Simulation summary

InAg₂Sr₂(1 0 0) (C2/c, no. 15), 15.4 Å thick film by PBEsol → calculated band gap 0.0 eV
In₃IrCa₃Ge₂(101̄0) (P6̄2m, no. 189), 19.0 Å thick film by HSE06 → calculated band gap 0.0 eV
BiAuPd₂, (110) thin film, thickness of about 9 Å, with substitution of the outermost Au by Pt by HSE06 → calculated band gap 0.0 eV
pyrite-type palladium pernitride(0 0 1), 12.1 Å thick film by PBEsol → calculated band gap 0.0 eV
silver tetrabromomercurate (I4̄2m, no. 121) by r2SCAN → calculated band gap 1.5 eV
Sc₃SeS₂(1 0 0) (Immm, no. 71), 3.7 Å thick film by HSE06 → calculated band gap 0.0 eV
AgRbCsP (Ama2, no. 40) by BLYP → calculated band gap 0.9 eV
YFeB (P4/nmm), (101) surface, 12.7 Å film by HSE06 → calculated band gap 0.0 eV
ordered In₀.₈Ga₀.₂As(1 0 0) (I4̄, no. 82), 4.7 Å thick film by PBEsol → calculated band gap 0.0 eV [measured: In0.8Ga0.2As (alloy, zinc blende, F-43m): band gap = 0.55 eV (film, 77 K, photoluminescence)]
SrAg2GaS4 (I-42m) by HSE06 → calculated band gap 0.0 eV
ordered CdS₀.₄Te₀.₆(1 0 0) (Imm2, no. 44), 8.8 Å thick film by HSE06 → calculated band gap 2.3 eV
manganese bromide (P6₃mc, no. 186), free-standing 2D crystal, N = 3 layers by HSE06 → calculated band gap 3.8 eV [measured: MnBr2 (P-3m1): band gap = 4.4 eV (film, 1 layer, 1.7 K, scanning tunnelling spectroscopy)]